First-principles data

Compound  Symmetry  System  experiment  Functional  Remark  Result
Ga6Al2NP7  Pm  -  -  GFN1-xTB (tight binding)  -  cell volume per atom 21.0 A^3/atom
CdTe  P6_3/mmc  -  CdTe (F-43m): volume 34.01 Å³/atom (diffraction)  DFT-r2SCAN  -  cell volume per atom 28.5 A^3/atom
AlPb2TaO6  Amm2  -  -  r2SCAN+rVV10  -  cell volume per atom 12.1 A^3/atom
Ga5AlAs6  P3m1  -  -  HSE06@PBE  -  calculated VBM–CBM gap 1.02 eV
Ti4N4SO  Cm  -  -  DFT-PBE  doubtful  hole conductivity effective mass (directional harmonic mean) 3.285 mₑ
Ni2Cu3Al3  P4mm  -  -  DFT-PBEsol  -  a 3.058 Å; c lattice constant 10.46 Å; density ρ 6.607 g/cc; mean NN distance 2.462 Å
GdRhSb2  P4/nmm  -  -  PBE+U  -  largest local spin magnetic moment μ_spin 6.930 μ_B
FeCoB  Ima2  -3% biaxial strain in the (001) plane  -  DFT-PBE  doubtful  elastic strain energy 24.07 meV/atom
Cd6SSe4Te  P3m1  -  -  DFT-PBE  -  K_0 43 GPa
P  -  sheet, +0.8% biaxial strain in its plane  -  DFT-PBE  -  conduction band minimum below the vacuum level 4.07 eV
MnFe2Co3Ni6  Pmm2  -  -  PET-OMat-S (machine-learned potential)  -  K_0 179 GPa
MnFe2Pt4Ni5  P4mm  -  -  DFT-PBEsol  -  cell volume per atom 12.5 A^3/atom
Si5C3Ge2  R3m  -0.5% biaxial strain in the (0001) plane  -  DFT (LDA)  -  density of electronic states g(E) within roughly 0.2 eV on either side of the Fermi level 0.234 states/eV per atom
B2NP  P3m1  +2% biaxial strain in the (11-20) plane, other dimensions held  -  DFT-PBE  -  calculated VBM–CBM gap 0.47 eV
EuCo2Al9  P6/mmm  +4.5% uniaxial strain along [1-100]  -  DFT-PBE  -  density of electronic states g(E) within roughly 0.4 eV on either side of the Fermi level 0.532 states/eV per atom; spin polarization near E_F 53.35 %; largest local spin magnetic moment μ_spin 6.603 μ_B; elastic strain energy 13.06 meV/atom; applied uniaxial stress (σ > 0 for tension) 5.427 GPa
RbCu3HfSe4  P-43m  -  -  DFT-PBEsol  -  E_f -0.55 eV per atom
SnGeSeTe  R3m  +1% biaxial strain in the (11-20) plane, other dimensions held  -  PBE0@PBE  -  calculated VBM–CBM gap 1.11 eV
rock salt SnSe  Fm-3m  -  SnSe (Pnma): longitudinal speed of sound 2730 m/s (ultrasonic pulse echo), transverse speed of sound 1250 m/s (ultrasonic pulse echo); SnSe (phase not stated): Debye temperature 210 K (80 K)  DFT-PBEsol  -  aggregate compressional wave velocity V_P 3.999 km s⁻¹; transverse acoustic velocity v_T in polycrystalline form 2.285 km s⁻¹; Debye temperature derived from elastic moduli 254.6 K
Cs2AgBiCl6 double perovskite  Fm-3m  -1.2% biaxial strain in the (111) plane  unstrained Cs2AgBiCl6 (Fm-3m): volume 31.43 Å³/atom (293 K, diffraction)  DFT-r2SCAN  -  cell volume per atom 31.2 A^3/atom
SnSi2GeO8  P1  -  -  DFT-PBEsol  -  conduction-band effective mass 0.62 mₑ
GeZrO4  P2_1/c  -  -  HSE06@PBE  -  calculated minimum vertical band gap 4.109 eV
In3PAs2  P3m1  +2% uniaxial strain along [0001]  -  GFN1-xTB (tight binding)  -  cell volume per atom 27.7 A^3/atom
NaMgSb  P4/nmm  -  volume 27.57 Å³/atom (diffraction)  DFT-PBE  -  cell volume per atom 27.8 A^3/atom
GaGe2SbTe5  P3m1  +0.75% biaxial strain in the (0001) plane  -  rVV10  -  elastic strain energy 0.570 meV/atom; average in-plane stress (σ_xx + σ_yy)/2 (tensile > 0) 0.468 GPa